Simulation summary

Crystal	Space group	Case	lab value	Functional	Remark	Result
rock salt CaSe	-	-	static permittivity = 7.8	revPBE+D3	-	static dielectric constant 11.2
weissbergite (TlSbS₂)	P1̄, #2	-	-	r²SCAN	of the electrons alone, at long wavelengths	refractive index 2.90; birefringence 0.625
KEuSiS₄	P2₁, #4	-	-	HSE	-	formation enthalpy -1.38 eV atom⁻¹
thortveitite-type Mn2P2O7	C2/m	-	-	BLYP	in its own antiferromagnetic order	magnetic moment 0.00 μB per atom
enargite-type Cu₃PS₄	-	-	-	HSE06+D3	-	calculated minimum direct band gap 2.66 eV
wurtzite CuH	-	-	volume = 8.36 Å³/atom (diffraction)	r2SCAN+D4	-	volume 7.8 A^3/atom
wakefieldite (YVO₄)	-	-	-	GGA-PBEsol	the highest of several in any direction	zone-center LO phonon frequency 952 cm^-1
demicheleite-(Br) (BiSBr)	Pnma, #62	-	-	r²SCAN	-	binding energy per atom relative to free atoms 2.83 eV atom⁻¹
NaCl-type TmAs	-	-	a = 5.711 Å (NaCl type)	vdW-DF-cx	-	a-axis lattice constant 5.671 Å
delta-Y₂S₃	-	-	band gap = 2.58 eV (monoclinic)	HSE	-	calculated energy band gap 2.38 eV
normal spinel ZnFe₂O₄	-	-	volume = 10.74 Å³/atom (diffraction)	GGA-PBE	-	volume 10.9 A^3/atom
CoCO₃	R3̄c, #167	-	a = 4.658, c = 14.958 Å (calcite type (cobalticalcite), 299 K, X-ray diffraction)	r²SCAN	-	a-axis lattice constant 4.651 Å; lattice parameter c 14.812 Å
hcp Er	-	-	saturation moment per atom = 8.8 μB (hcp, in strong magnetic field)	optB86b-vdW	4f moments left out	magnetic moment 0.00 μB per atom
delta-AlO(OH)	Pmn2₁, #31	-	AlO(OH) (boehmite, Cmcm): formation enthalpy = -983.57 kJ/mol (298 K)	B3LYP	-	formation enthalpy -2.48 eV atom⁻¹
klockmannite CuSe	P63/mmc	-	a = 3.94, c = 17.25 Å (covellite type (B18))	GGA-PBE	-	a-axis lattice constant 4.026 Å; lattice parameter c 17.555 Å
MnP-type PdGe	-	-	a = 5.782, b = 3.481, c = 6.259 Å (on the paper's own axes)	HSE	-	a-axis lattice constant 5.770 Å; unit-cell edge length b 3.559 Å; lattice parameter c 6.232 Å
GdPt₂	Fd3̄m, #227	-	formation enthalpy = -299.9 kJ/mol, or -1.036 eV/atom (powder, direct synthesis calorimetry)	DFT-LDA	-	formation enthalpy -1.13 eV atom⁻¹
spinel MnCr2S4	Fd-3m	-	volume = 18.45 Å³/atom (diffraction)	r2SCAN+D3	D3 may have made this false	volume 18.1 A^3/atom
magnesite (MgCO₃)	-	-	formation enthalpy = -1112.9 kJ/mol (298 K)	GGA-PBE	-	formation enthalpy -2.03 eV atom⁻¹
antifluorite Li₂Te	-	-	volume = 22.93 Å³/atom (diffraction)	r²SCAN	-	volume 23.0 A^3/atom
PbTaSe2	P-6m2	-	a = 3.45, c = 9.35 Å (alpha phase, hexagonal, X-ray diffraction)	r2SCAN+D4	-	a-axis lattice constant 3.454 Å; lattice parameter c 9.379 Å
ZrCl₃	P6₃/mcm, #193	-	-	DFT-LDA	-	spin magnetic moment of Zr 0.00 μB
Tl₂SeO₄	Pnma, #62	-	formation enthalpy = -0.935 eV/atom (298 K)	LAK	-	formation enthalpy -1.03 eV atom⁻¹
scheelite-type CaMoO4	I41/a	-	shear modulus = 39.9 GPa (powellite, single crystal, 298 K, isotropic average), Young's modulus = 103 GPa, Poisson's ratio = 0.291 (293 K, Hill average from single-crystal elastic constants), C11 = 144.7 GPa (tetragonal, single crystal, 298 K), C12 = 66.4 GPa (single crystal), C13 = 44.8 GPa (single crystal, 293 K)	LAK	-	effective isotropic shear modulus μ 43.3 GPa; E_iso 112 GPa; Poisson's ratio (polycrystalline average) 0.291; elastic constant C11 157 GPa; elastic constant C12 66.6 GPa; elastic constant C13 55.3 GPa
Ni	-	-	ordered moment = 0.6 μB (for Ni, reduced to saturation at 0 K)	revTPSS	-	spin magnetic moment of Ni 0.70 μB
AuBe5-type ZrNi₅	F4̄3m, #216	-	formation enthalpy = -210 kJ/mol	rev-vdW-DF2	-	formation enthalpy -0.35 eV atom⁻¹
rutile ZnF₂	-	-	refractive index = 1.497 (rutile, single crystal)	revPBE+D3	of the electrons alone, at long wavelengths	refractive index 1.59; birefringence 0.0351
K₃NaSn₃Se₈	P4/nbm, #125	after r2SCAN+rVV10 structural relaxation	K3NaSn3Se8 (tetragonal): band gap = 2.2 eV	evGW0	-	calculated energy band gap 3.15 eV
BaSO4	Pnma	-	shear modulus = 23.8 GPa (barite, isotropic polycrystal average), Young's modulus = 57.8 GPa (barite, polycrystal, natural massive barite), Poisson's ratio = 0.33 (barite, isotropic polycrystal average)	rVV10	-	effective isotropic shear modulus μ 20.0 GPa; E_iso 54.0 GPa; Poisson's ratio (polycrystalline average) 0.353; elastic constant C11 99.0 GPa; elastic constant C12 56.5 GPa; elastic constant C13 36.4 GPa
rock-salt LaP	Fm-3m	-	formation enthalpy = -72.2 kcal/mol (NaCl type)	BEEF-vdW	-	formation enthalpy -1.61 eV atom⁻¹
Mo2N	I41/amd	-	-	rev-vdW-DF2	-	spin magnetic moment of Mo 0.00 μB
chalcopyrite LiInTe2	I-42d	on the r2SCAN+rVV10 structure	band gap = 1.46 eV (chalcopyrite)	HSE	-	calculated energy band gap 2.32 eV